- monoclinic Zr3Si2GeN8 (C2): PET-OMat-S+D3(BJ) (machine-learned potential) mean atomic volume 12.1 Å^3/atom
- gamma-gallium monoselenide: PBEsol+D3(BJ) mean atomic volume 23.1 Å^3/atom [measured: GaSe (P63/mmc): volume 24.24 Å³/atom (diffraction)]
- Sn4S6TeSe (Pm): LDA mean atomic volume 23.3 Å^3/atom
- orthorhombic ordered Hf0.5Zr0.5NbW (Pmma): LDA mean atomic volume 18.2 Å^3/atom
- CoNiSi4 (R-3m): GGA-PBEsol mean atomic volume 12.7 Å^3/atom
- monoclinic GaIn5AsP2Sb3 (Pm): GGA-PBEsol mean atomic volume 29.3 Å^3/atom
- triclinic Al2Ga2InYN6 (P1): GGA-PBEsol mean atomic volume 12.5 Å^3/atom
- monoclinic Ga2InAs3 (Cm): SevenNet-l3i5 (machine-learned potential) mean atomic volume 25.7 Å^3/atom
- monoclinic ordered Hf2.5Zr0.5Al0.5Ga0.5N (Cm): GGA-PBE mean atomic volume 16.9 Å^3/atom
- cubic Cd4H5F3 (P-43m): rSCAN mean atomic volume 11.8 Å^3/atom
- monoclinic Mn3MgCaO8 (Cm): r²SCAN mean atomic volume 10.8 Å^3/atom
- monoclinic Sn3Ge4C3 (Cm): GGA-PBE mean atomic volume 19.0 Å^3/atom
- tetragonal SbO2F (P42/mmc): SevenNet-0 (machine-learned potential) mean atomic volume 15.1 Å^3/atom
- orthorhombic Zr2HfN3 (Pmmn): GGA-PBE mean atomic volume 12.0 Å^3/atom
- orthorhombic lanthanum copper oxide (La2CuO4) (Fmmm): PET-OMat-S (machine-learned potential) mean atomic volume 14.6 Å^3/atom [measured: volume 13.65 Å³/atom (diffraction)]
- cubic LaBa2PO6 (Fm-3m): r²SCAN mean atomic volume 14.0 Å^3/atom